Simulation summary

CuMn2AsSe4 in #8
functional: MACE-MPA-0+D3(BJ) (machine-learned potential)
remark: without LO-TO splitting
highest optical phonon frequency at Γ: 238 cm-1

SnI2 (tin(II) iodide) in #62
functional: r2SCAN+rVV10
V/N: 39.9 Å^3/atom

cubic barium zirconate in #221
functional: HSE06 hybrid DFT
calculated direct gap E_g,dir: 4.990 eV
expt.: smallest direct gap 4.89 eV (cubic perovskite, UV-visible transmittance)

Mg4S2SeTe in Cmmm
functional: DFT (PBE)
m_h* (harmonic average over directions): 0.342 mₑ

tin germanide (SnGe) in #186
functional: r2SCAN meta-GGA
V/N: 28.7 Å^3/atom

cadmium mercury telluride (CdHgTe2) in #160
functional: Stillinger-Weber (force field)
V/N: 33.8 Å^3/atom

Ga4P2AsSb in #8, [100]–[010] shear strain: +1.5%
functional: GFN1-xTB (tight binding)
total energy per atom referenced to zero strain: 0.413 meV atom⁻¹
shear stress τ: 0.364 GPa

tin molybdenum telluride (SnMoTe4) in #156
functional: PET-OMAD-S (machine-learned potential)
remark: doubtful: it includes the strain energy of another functional's geometry
formation energy: -0.01 eV per atom